DFT results

Within revTPSS, monoclinic SnGe2O6 (C2/c) is found to have an electron effective mass m* of 0.32 m_e.
The (101) surface plane of tetragonal KFe2As2 (I4/mmm) (7.2 Å thin film) was studied in DFT-PBE, where its density of electronic states g(E) within roughly 0.2 eV on either side of the Fermi level equals 0.750 states/eV per atom, its spin polarization ratio near the Fermi energy equals -49.97 % and its maximum local spin moment equals 2.255 Bohr magnetons.
monoclinic SnGe2S6 (C2) was studied in DFT-PBE, where its electron effective mass m* equals 0.39 m_e.
A film, in (001) orientation, of HZO (~7 Å slab cut parallel to {100} of the tetragonal parent structure, with Se occupying the outermost O sites) was studied in DFT-PBEsol (remark: doubtful), where its work function Φ equals 4.00 eV.
The point defect Mg_Ti in cubic TiTaMo2 (Fm-3m) (1 of 8 replaced) was studied in DFT-PBEsol, where its density of electronic states g(E) within roughly 0.4 eV on either side of the Fermi level equals 1.040 states/eV per atom.
zinc-blende gallium(III) phosphide (F-43m) was studied in GFN1-xTB (tight binding), where its bulk elastic modulus equals 69 GPa. In experiments on it, the bulk modulus is 89 GPa (cubic).
A film, in (110) orientation, of MnSb4 (around 8 Å in thickness) was studied in DFT-PBE, where its work function Φ equals 4.54 eV.
Within DFT-r2SCAN, the (111) surface plane of fcc palladium (17.9 Å thin film) (remark: doubtful: it includes the strain energy of another functional's geometry) is found to have a specific surface energy of 1.48 J/m². When Pd (fcc, Fm-3m) is measured, the mean surface energy is 2.1 J/m².
monoclinic Y2Sc3N5 (C2/m) was studied in PET-MAD-S 1.6 (machine-learned potential), where its formation energy from the elements equals -2.08 eV atom⁻¹.
Within DFT (LDA), the neutral point defect Va_O (next to 1 Au, 1 Cr and 1 V) in monoclinic AuCrV2O7 (C2) (33-site supercell) is found to have a total spin moment per cell of 9 Bohr magnetons and a maximum local spin moment of 2.467 Bohr magnetons.
The (010) surface plane of B33 ZrNi (4.9 Å thin film) was studied in MACE-MPA-0 (machine-learned potential), where its specific surface energy equals 1.39 J/m².
Within PET-OMAD-S+D3(BJ) (machine-learned potential), cubic Cd4TeS3 (P-43m) is found to have a highest phonon frequency at q = 0 for the cell used in the calculation of 282.2 1/cm and an energy of mixing ΔE_mix (reference states: CdS and CdTe, both in space group F-43m) of 26.31 meV per atom.
The neutral point defect Vac_Mo in hexagonal MoFe3 (P63/mmc) (24-site supercell) was studied in DFT-PBEsol, where its density of electronic states g(E) within roughly 0.4 eV on either side of the Fermi level equals 1.378 states/eV per atom, its spin polarization ratio near the Fermi energy equals -11.45 %, its total spin moment per cell equals 11.14 Bohr magnetons and its maximum local spin moment equals 1.215 Bohr magnetons.
Within MACE-MPA-0 (machine-learned potential), rhombohedral In2AsSb (R-3m) is found to have a volume of 26.1 Å^3/atom.
Within DFT-PBEsol, the (11-20) surface plane of rhombohedral MgZnO2 (R3m) (8.1 Å thin film) is found to have a conduction band minimum below the vacuum level of 3.71 eV.
Within DFT (LDA), the (100) surface of Al2Ga3P5 (I-4m2) (7.8 Å film) is found to have a conduction band minimum below the vacuum level of 4.41 eV.
The (100) surface plane of tetragonal HfCoNiSi2 (I-4m2) (7.5 Å thin film) was studied in RPBE, where its density of electronic states g(E) within roughly 0.2 eV on either side of the Fermi level equals 0.788 states/eV per atom.
S substituting for Cl in RbCl (Cmmm) (under -1.2% of biaxial strain in the (110) plane, 1 in 16) was studied in DFT-PBEsol (remark: doubtful), where its maximum local spin moment equals 0.762 Bohr magnetons.
The (11-20) surface of MgZnSe2 (R3m) (6.1 Å film) was studied in PBEsol+D3, where its calculated smallest valence-to-conduction band gap at the same k-point equals 2.463 eV.
tetragonal NaYZnN2 (I4mm) was studied in DFT-PBE, where its bulk elastic modulus equals 83 GPa.
A 2D form of Ge4H (outermost H replaced by F) was studied in DFT-r2SCAN, where its ionization potential equals 7.22 eV.
Within PET-MAD-S 1.6 (machine-learned potential), Zn3CdTe4 (P-43m) is found to have a volume of 30.1 Å^3/atom.
Within DFT-PBEsol, CaY2Te2Se2 (P2/m) is found to have a volume of 30.5 Å^3/atom.
scheelite-type lead(II) molybdate was studied in DFT-PBE, where its volume equals 15.6 Å^3/atom. Measurements on PbMoO4 (I41/a) find a volume of 14.90 Å³/atom (diffraction).
trigonal Al6P2NAs3 (P31m) was studied in rVV10, where its calculated electronic band gap equals 0.63 eV.
Within DFT-PBEsol, a 2D form of rhombohedral TaSeTe (R3m) (4-layer stack) is found to have a calculated electronic band gap of 0.00 eV.
The (001) surface plane of orthorhombic WMo2 (Cmcm) (6.7 Å thin film) was studied in EAM (force field), where its specific surface energy equals 2.32 J/m².
A 2D form of monoclinic Sb6Se2Te7 (C2/m) (thickness 1 layer) was studied in DFT (LDA) (remark: doubtful: it includes the strain energy of another functional's geometry), where its formation energy from the elements equals -0.07 eV atom⁻¹.
monoclinic ZrPt2Se3Te3 (Cm) was studied in PET-OMat-S (machine-learned potential) (remark: doubtful: it includes the strain energy of another functional's geometry), where its formation energy from the elements equals -0.60 eV atom⁻¹.
The (110) surface plane of cubic magnesium stannide (11.9 Å thin film) was studied in DFT-r2SCAN, where its ionization potential equals 3.92 eV.
The (010) surface plane of orthorhombic bismuth selenoiodide (Pnma) (8.5 Å thin film) was studied in HSE06@PBE, where its conduction band minimum below the vacuum level equals 3.72 eV. In experiments on BiSeI (Pnma), the electron affinity is 4.1 eV (film, UPS ionisation energy minus the measured optical gap).
Within DFT (LDA), tetragonal Cd4S2TeSe (I-42m) is found to have a hole effective mass (harmonic mean over directions) of 0.187 m_e, a G_VRH of 15.58 GPa, an E_VRH of 43.03 GPa, a highest phonon frequency at q = 0 for the cell used in the calculation of 284.6 1/cm, a Poisson's ratio (Hill) of 0.381 and an aggregate compressional wave velocity VP of 3.825 km s⁻¹.